Within r2SCAN+D4, cubic CdF2 is found to have a lattice constant a of 5.376 Å. Experimentally, CdF2 (Fm-3m) has a = 5.384 Å (before shock compression). Within B3LYP, cubic Ni2TiIn [#225] is found to have a V/N of 14.5 Å³ per atom. Within HSE06, B1 LiH is found to have an ε_s of 13.8. When LiH (Fm-3m) is measured, the static permittivity is 13.2 (298 K, lithium-6 isotope). tetragonal CaWO4 [#88] was studied in r2SCAN+D4, where its V/N equals 13.0 Å³ per atom. As measured, it has a volume of 13.04 Å³/atom (298 K, diffraction).